DFT results

lithium aluminium oxide (LiAlO2) in P3m1
functional: DFT (PBE)
heat of formation: -2.5 eV per atom
measured: LiAlO2 (P41212): formation enthalpy = -3.08 eV/atom (298 K, Kubaschewski's thermochemical tables)

CrPdOSe in Pm, +1.5% uniaxial strain along [100]
functional: DFT-LDA
net magnetization: 0.0 μB/atom

GeInSbSe4 in R3m
functional: LDA (VWN)
computed bandgap: 0.0 eV

AlBAs2 in I212121, -1% uniaxial deformation along [001]
functional: DFT (PBEsol)
electron band mass: 0.34 mₑ

cubic barium zirconium oxide in Pm-3m
functional: GW (G₀W₀@PBE)
computed bandgap: 4.5 eV
measured: band gap = 5.0 eV (perovskite, powder, optical spectroscopy)

AlBP2 in P-3m1
functional: DFT-LDA
volume: 14 Å3/atom

GaAlS3 in Cc, +1.5% (001) biaxial strain, out-of-plane dimension fixed
functional: DFT (PBEsol)
computed bandgap: 2.2 eV

lanthanum yttriate (LaYO3) in P3m1, +2.25% (10-10) biaxial strain, out-of-plane dimension fixed
functional: WC
computed bandgap: 3.9 eV

Pb6CdZnSe8 in P2/m
functional: RPBE
electron band mass: 0.22 mₑ

Sr3SeTe2 in P-6m2
functional: DFT (PBEsol)
electron band mass: 0.47 mₑ

ordered NiGe0.5Si0.5 in P21/m
functional: r2SCAN+rVV10
heat of formation: -0.4 eV per atom

B1 titanium(IV) carbide
functional: DFT-LDA
density of states N(E) averaged over approximately EF ± 0.2 eV: 0.155 states/eV per atom
mean Fermi speed: 5.523 10⁵ m/s